Simulation summary

cobalt(III) oxide hydroxide (space group Pnnm) by r2SCAN meta-GGA -> atomic volume 7.6 Å³/atom; vs experimental value: CoO(OH) (P63/mmc): volume = 7.77 Å³/atom (diffraction)
Na2MgSc2S5 (space group R3m) by DD-r2SCANH -> theoretical energy band gap 2.74 eV
LiTl2AlF6 (space group P4/mmm) by HSE06 hybrid DFT -> theoretical energy band gap 5.03 eV
K2Li3FeS4 (space group C222) by r2SCAN meta-GGA -> largest site-resolved magnetic moment 3.60 μ_B, magnetisation μ0M 0.00 T, energy of the lowest non-ferromagnetic order relative to the ferromagnetic state -27 meV per magnetic atom
GdMg2 (space group P6/mmm) by DFT (PBE) -> atomic volume 26.5 Å³/atom; vs experimental value: GdMg2 (Fd-3m): volume = 26.04 Å³/atom (diffraction)
rubidium cadmium tribromide (space group P4/mbm) by r2SCAN meta-GGA -> mass per unit volume 4.46 g/cm³, energy relative to the most stable decomposition products 28 meV/atom, atomisation energy per atom 2.60 eV/atom; vs experimental value: RbCdBr3 (NH4CdCl3 type, Pnma): density = 4.68 g/cm³
CsRbBr (space group P3m1) by r2SCAN+rVV10 -> magnetic moment 0.00 Bohr magnetons per atom
BaAg2SnSe4 (space group I222) by HSEsol -> magnetic moment 0.00 Bohr magnetons per atom
K2OsSbO6 (space group Imma) by r2SCAN meta-GGA -> atomic volume 14.2 Å³/atom
Sr2YSbO6 (space group P21/c) by r2SCAN meta-GGA -> mass per unit volume 5.69 g/cm³, energy relative to the most stable decomposition products -72 meV/atom, atomisation energy per atom 5.67 eV/atom
Eu2Rh3Ir (space group P63/mmc) by r2SCAN meta-GGA -> bulk modulus B 148 GPa
FeBe5 (space group F-43m) by r2SCAN meta-GGA -> mass per unit volume 3.33 g/cm³, DOS at the Fermi level 0.55 per eV per atom; vs experimental value: FeBe5 (phase not stated): density = 3.289 g/cm³ (X-ray density)
ScVNi2Sb2 (space group I-42d) by r2SCAN meta-GGA -> largest site-resolved magnetic moment 1.99 μ_B, magnetisation μ0M 0.22 T, absolute value of the spin polarization at EF 100 %, energy of the lowest non-ferromagnetic order relative to the ferromagnetic state 37 meV per magnetic atom
NaNiRuO4 (space group P2/c) by r2SCAN+U -> E_f -1.38 eV/atom
ThZrO4 (space group P21/c) by r2SCAN meta-GGA -> mass per unit volume 8.14 g/cm³, energy relative to the most stable decomposition products 52 meV/atom, atomisation energy per atom 7.73 eV/atom
K2UTcO6 (space group Fm-3m) by r2SCAN meta-GGA -> mass per unit volume 6.16 g/cm³, energy relative to the most stable decomposition products -20 meV/atom